Simulation summary

HfSn(PO₄)₂ (space group No. 5) was studied in PBE, where its V/N equals 16.4 Å³ per atom. HgTcO₄ (space group No. 148) was studied in r²SCAN, where its E_form equals -1.18 eV atom⁻¹. Within r2SCAN+U, Be₃Fe₂Zr₃O₁₂ (space group No. 230) is found to have a highest magnetic moment on any atom of 4.00 μB, a μ_0M of 0.00 T and an E(lowest non-FM order) − E(FM) of -17 meV per magnetic atom. Within r²SCAN, Ce₂Co₅B₂ (space group No. 166) is found to have a V/N of 12.2 Å³ per atom. In the lab, Ce2Co5B2 (P63/mmc) shows a volume of 12.58 Å³/atom (diffraction). AgPtF₆ (space group No. 15) was studied in r²SCAN, where its theoretical density equals 6.28 g/cc and its cohesive energy equals 3.20 eV atom⁻¹. BaCaS₂ (space group No. 166) was studied in r2SCAN+rVV10, where its E_form equals -2.42 eV atom⁻¹. Within HSE06, InSbTe₂ (space group No. 166) is found to have a computed VBM–CBM gap of 0.00 eV. Within PBE, Li₃CaMnN₃ (space group No. 148) is found to have an E_form of -0.68 eV atom⁻¹. Tl₂CN₂ (space group No. 12) was studied in r2SCAN+rVV10, where its V/N equals 20.9 Å³ per atom. CuTaS₃ (space group No. 62) was studied in r2SCAN+D4, where its E_form equals -0.87 eV atom⁻¹. Li₂EuSiSe₄ (space group No. 121) was studied in r2SCAN+U, with Eu²⁺ and U = 5 eV, where its energy position of the first unoccupied 4f state from r²SCAN+U equals 9.9 eV and its energy position of the topmost occupied 4f state from r²SCAN+U equals -0.5 eV. Mo4CuAs4 (space group I4/m) was studied in r²SCAN, where its E_form equals -0.18 eV atom⁻¹.